Calculated properties

Na2CuP in Cmcm, -1.2% uniaxial strain along [100] by PET-MAD-S 1.6 (machine-learned potential) → volume 19.1 Å³/atom [experiment: unstrained Na2CuP (Cmcm): volume 20.05 Å³/atom (diffraction)]
Al₂LaO₆Ti in No. 164 by SevenNet-0 (machine-learned potential) → volume 11.6 Å³/atom
α-GaN, +1.5% shear strain between [1-100] and [0001] by Stillinger-Weber (force field) → energy relative to the unstrained cell 0.783 meV/atom, shear stress 1.454 GPa
LaNbO₄ in No. 115, at 6 GPa by SCAN → theoretical band gap 1.77 eV [experiment: LaNbO4 (monoclinic fergusonite, C2/c) at ambient pressure: band gap 4.35 eV (powder, UV-vis diffuse reflectance)]
P₂S₃Ti₃ in No. 189 by PET-OMat-S (machine-learned potential) → formation energy -0.88 eV/atom
Mo₄S₅Se₃ in No. 8 by HSE06@PBE → theoretical smallest direct gap 1.766 eV
C₅HfNb₂Ta₂ in No. 1, P1 order by PBEsol → formation energy -0.74 eV/atom
HfTiSe4 in P-4m2, at 2 GPa by PBE (remark: doubtful) → density of states within about 0.2 eV of the Fermi level 0.107 states/eV per atom
B₄N₃P in No. 8, -0.75% biaxial strain in the (001) plane by HSE06@PBE → theoretical smallest direct gap 2.820 eV
ZrMo5N6 in C2/m, +2% biaxial strain in the (010) plane by PBE → density of states within about 0.4 eV of the Fermi level 0.422 states/eV per atom
Ru3NiSi4 in Pm, -3.6% biaxial strain in the (100) plane by r2SCAN+rVV10 → density of states within about 0.2 eV of the Fermi level 0.337 states/eV per atom
Al4P3N in Amm2 by PBEsol+D3(BJ) → formation energy -0.55 eV/atom
As₄S₃Se₃, isolated sheet, +4% uniaxial strain along a shortest lattice vector, other dimensions held by PBE0@PBE (remark: doubtful) → ionization potential 6.35 eV
BiInPt₂ in No. 31 by PET-OMAD-S (machine-learned potential) (remark: doubtful: it relaxed to a cell whose proportions differ from the given one's by over 8%) → formation energy -0.32 eV/atom
GeMg₂N₄Sn in No. 7 by PBE → volume 13.2 Å³/atom
Hf₄S₇Se in No. 160 by PBE → density 5.916 g/cm³, mean distance to the nearest neighbour 2.570 Å, lattice constant a 7.416 Å, lattice constant c 17.99 Å, mean distance from the Hf site to its 6 nearest neighbours 2.576 Å
Nb₃P₄Ta in No. 1, P1 order with 38% unlike pairs by PBE → formation energy -1.02 eV/atom
Co₄Mn₅Pd in No. 83 by PBEsol → density 8.700 g/cm³, mean distance to the nearest neighbour 2.437 Å, lattice constant a 6.418 Å, lattice constant c 2.859 Å, mean distance from the Mn site to its first shell of neighbours 2.632 Å
AuBiCuSn in No. 10, +1.6% uniaxial strain along [010] by PBE → lattice constant a 5.335 Å, lattice constant b 4.517 Å, lattice constant c 7.632 Å, density 10.62 g/cm³, mean distance to the nearest neighbour 2.750 Å, shortest distance from Au to its first shell of neighbours 2.667 Å
Mo2CoNiSi2 in R-3m by PET-OMat-S (machine-learned potential) → formation energy 0.09 eV/atom
CN₅V₆ in No. 10, +2% biaxial strain in the (001) plane by LDA → density of states within about 0.4 eV of the Fermi level 0.831 states/eV per atom
gamma-Fe2SiO4 in Fd-3m by LDA → magnetic moment 1.14 μB/atom
Zn3SeTe2 in P3m1 by MACE-MPA-0 (machine-learned potential) → formation energy -0.55 eV/atom
Cs₂F₆Pd in No. 225, +1% uniaxial strain along [111] by PET-OMAD-S (machine-learned potential) → energy relative to the unstrained cell 0.124 meV/atom, uniaxial stress, positive in tension 0.192 GPa